Experiment gives LuVO4 (I41/amd) a band gap of 3.79 eV (normal-incidence reflectance maximum). scheelite-type lutetium orthovanadate (I4_1/a) was studied in HSE06 hybrid DFT, where its calculated band gap equals 4.3 eV.
The (001) surface of Li2AuSn2 (I41/amd) (9.8 Å film) was studied in HSE06 hybrid DFT (remark: doubtful: it includes the strain energy of another functional's geometry), where its surface energy equals 1.0 J/m².
Within DFT (PBEsol), N on the O site (N_O) (next to 2 H) in H2FePO5 (C2/c) (doped with 5% nitrogen) (remark: not the ground state; doubtful: the cell isn't fully relaxed) is found to have a net spin moment of the cell of 19 μB and a largest spin moment on one atom of 3.897 μB.
A (100) slab of tetragonal Heusler MnRh2Sb (4.1-Å-thick slab) was studied in r²SCAN+rVV10, where its density of states within about 0.2 eV of the Fermi level equals 0.583 states/eV per atom, its spin polarisation near the Fermi level equals 11.24 % and its largest spin moment on one atom equals 4.362 μB.
Within RS-DDH, magnesium cadmium tin oxide (Mg3CdSn2O8) (C2/m) is found to have a calculated widest gap near the Fermi level of 4.104 eV and a calculated gap between filled and empty levels of 4.104 eV.
La10Ge3As3 (P31m) was studied in DFT (PBEsol), where its density of states within about 0.4 eV of the Fermi level equals 1.013 states/eV per atom.
Within HISS, a neutral W vacancy (V_W) (site 1 of 3) in tantalum niobium tungsten carbide (TaNb2W3C3) (P3m1) (cell size N_atoms = 36) is found to have a density of states within about 0.4 eV of the Fermi level of 0.285 states/eV per atom.
Within r²SCAN+D3(BJ)-ATM, Zr2Pt2GaBi (I-42d) is found to have a calculated band gap of 1.1 eV.
A neutral Cd vacancy (V_Cd) (site 4 of 5) in cadmium zinc sulfide (Cd5Zn3S8) (P3m1) (48-atom host supercell, chemical potentials taken from the elemental phases) was studied in SOGGA (remark: doubtful: it includes the strain energy of another functional's geometry), where its formation energy equals 4.0 eV.
Within r2SCAN meta-GGA, a (100) slab of niobium nickel germanide (NbNiGe) (Pnma) (6.2-Å-thick slab) is found to have a density of states within about 0.2 eV of the Fermi level of 1.077 states/eV per atom.
Y on the vanadium site (Y_V) in CV2 (P-3m1) (1 out of 18) was studied in PET-OMAD-S (machine-learned potential), where its substitution energy equals 2.7 eV.
Within r2SCAN meta-GGA, TaAlCoCu3 intermetallic (R3m) (remark: doubtful: the cell and its end members may not have kept one structure) is found to have an energy of mixing from TaAlCo4 and TaAlCu4 in the F-43m structure of -42.35 meV/atom.
A (100) slab of LaAgOSe (P4/nmm) (8.2-Å-thick slab) was studied in HISS, where its electron affinity equals 2.2 eV.
gallium aluminum telluride (GaAlTe3) (Cc) was studied in PET-OMat-S (machine-learned potential), where its lowest optical phonon at the zone centre (negative if imaginary) equals 36.18 cm⁻¹.
Sb on the P site (Sb_P) in B1 indium phosphide (1 out of 16) was studied in MS0, where its density of states within about 0.4 eV of the Fermi level equals 0.467 states/eV per atom.
Within DFT (PBEsol), Hf4O (C2/c) is found to have a density of states within about 0.4 eV of the Fermi level of 0.612 states/eV per atom.